{"compound": "rhombohedral Hf₂PdTe₆", "space_group": "#148", "method": "LDA", "average volume per atom [Å³ per atom]": 27}
{"compound": "monoclinic KNa₂POS₃", "space_group": "#8", "method": "MACE-MPA-0 (machine-learned potential)", "average volume per atom [Å³ per atom]": 23}
{"compound": "tetragonal Mo₂Cu", "space_group": "#139", "method": "r2SCAN", "average volume per atom [Å³ per atom]": 15}
{"compound": "Sc5AlN6", "space_group": "P2/m", "method": "r²SCAN0", "average volume per atom [Å³ per atom]": 11}
{"compound": "trigonal Sn₃Ge₈Pb", "space_group": "#156", "method": "PBEsol", "average volume per atom [Å³ per atom]": 27}
{"compound": "luzonite (Cu₃AsS₄)", "system": "uniaxial [100] strain of +3%", "method": "r2SCAN", "average volume per atom [Å³ per atom]": 18, "expt.": "unstrained Cu3AsS4 (Pmn21): volume 18.27 Å³/atom (diffraction)"}
{"compound": "monoclinic CaMgC₂N₄", "space_group": "#10", "method": "PET-OMAD-S (machine-learned potential)", "average volume per atom [Å³ per atom]": 12}
{"compound": "tetragonal CaSiN₂", "space_group": "#122", "method": "r2SCAN", "average volume per atom [Å³ per atom]": 12, "expt.": "CaSiN2 (Pbca): volume 12.11 Å³/atom (150 K, diffraction)"}